First-principles data

compound; symmetry; functional; volume [A^3/atom]; experiment
trigonal Se; P3121; HSE06+D3(BJ); 25.1; volume 27.10 Å³/atom (diffraction)